DFT results

Calculations on MgHgSe2 (C2/m) with r2SCAN meta-GGA yield an atomic volume of 25.3 Å³/atom.
With rev-vdW-DF2, we obtain for tetragonal Ti2MoCu (P4/mmm) an E_f of -0.15 eV atom⁻¹.
Calculations on tetragonal Li3InAl2Se6 (I-4) with optB88-vdW yield an atomic volume of 24.6 Å³/atom.
With DFT (PBEsol), we obtain for tetragonal Mn2Bi (P4/nmm) (remark: not the ground state) a total magnetic moment per atom of 1.66 Bohr magnetons per atom.
Calculations on orthorhombic CoCuCrS4 (P222) with BEEF-vdW yield an atomic volume of 22.2 Å³/atom.
With rVV10, we obtain for trigonal Pt3Se4Te2 (P3m1) an E_f of -0.34 eV atom⁻¹.
With HSE06 hybrid DFT, we obtain for Ti2VAlN2 (Imm2) (remark: doubtful: the average over energy may be far from the value at the Fermi level itself, and can even change the other way) a near-Fermi-level density of states (DOS, window half-width ≈ 0.2 eV) of 0.426 states/eV per atom.
With r2SCAN meta-GGA, we obtain for γ-titanium aluminide an atomic volume of 16.1 Å³/atom.
With r2SCAN meta-GGA, we obtain for cubic ordered Ge0.5Si2.5N4 (F-43m) (-1.6% [111] uniaxial strain) an E(ε) − E(0) of 5.129 meV/atom and a longitudinal stress in uniaxial tension (+) or compression (−) of -12.16 GPa.
Calculations on tetragonal TiMo2N (P4/nmm) with PET-OMAD-S (machine-learned potential) (remark: without LO-TO splitting) yield an ω_max(Γ) of 649 cm^-1.
Calculations on orthorhombic cobalt monogermanide (CoGe) (Pnma) (-2% (010) biaxial strain) with PET-OMAD-S (machine-learned potential) yield a wavenumber of the lowest-lying optical phonon at the Brillouin zone centre (negative if imaginary) of 104.5 cm^-1.
With PET-OMat-S (machine-learned potential), we obtain for rhombohedral Mg3Rh3In (R-3m) a G_VRH of 54.54 GPa, a Young's modulus (Voigt–Reuss–Hill average) of 138.7 GPa, an elastic modulus C11 of 187.5 GPa, an elastic modulus C12 of 69.58 GPa, an elastic modulus C13 of 58.98 GPa and an elastic modulus C33 of 162.4 GPa.
With DFT (PBEsol), we obtain for WRuAg2 (Amm2) an E_f of 0.56 eV atom⁻¹.
Calculations on HfAl2 (P6/mmm) with OFR2 yield an atomic volume of 17.2 Å³/atom.
With HSE06 hybrid DFT, we obtain for rhombohedral FrYSe2 (R-3m) (-0.8% [11-20] uniaxial strain) an avg. transverse strain εT of 0.194 %.
Calculations on cubic CsLiSeO4 (F-43m) with DFT (PBEsol) yield an isotropic Poisson ratio (VRH) of 0.328, a polycrystalline longitudinal elastic wave velocity vl of 3.995 km s⁻¹, a transverse elastic wave velocity in the polycrystal of 2.023 km s⁻¹ and a θD^el of 251.3 K.
With AM05, we obtain for trigonal ordered Mg0.5Zn0.5O (P3m1) a computed Eg^dir of 1.741 eV. Measurements on Mg0.5Zn0.5O (alloy, P63mc) find a band gap of 4.5 eV (film).
With PBEsol+SOC, we obtain for cubic OsPdAs (F-43m) a wavenumber of the lowest-lying optical phonon at the Brillouin zone centre (negative if imaginary) of 189.1 cm^-1.
Calculations on cubic V2MoRh (Fm-3m) with HSE06 hybrid DFT (remark: doubtful) yield a mean Fermi speed of 3.197 10⁵ m/s.
Calculations on zinc telluride (ZnTe) (+1.6% [111] uniaxial strain) with DFT (PBEsol) (remark: doubtful) yield a mean electronic dielectric constant ε∞ of 9.163 and a long-wavelength refractive index n∞ averaged over polarisation directions of 3.027. Experiment gives unstrained ZnTe (F-43m) an electronic permittivity of 7.28. Experiment gives unstrained ZnTe (cubic, F-43m) a refractive index of 2.719 (at 2000 nm).
With PET-OMAD-S (machine-learned potential), we obtain for tetragonal BSi2As (I-42d) an incompressibility of 106 GPa.
With r2SCAN+SOC, we obtain for cubic Pd7Hg (Fm-3m) a near-Fermi-level density of states (DOS, window half-width ≈ 0.2 eV) of 1.405 states/eV per atom.
With HSE12s, we obtain for MoPt2Ni (P4/mmm) (remark: doubtful) a wavenumber of the lowest-lying optical phonon at the Brillouin zone centre (negative if imaginary) of 104.1 cm^-1.
Calculations on tetragonal AgCuZnSiTe4 (I-4) with HSE06 hybrid DFT yield a unit-cell edge length a of 6.078 Å, a lattice parameter c of 12.34 Å, a ρ_calc of 5.648 g/cm3 and a mean distance to the closest neighbouring atom of 2.595 Å.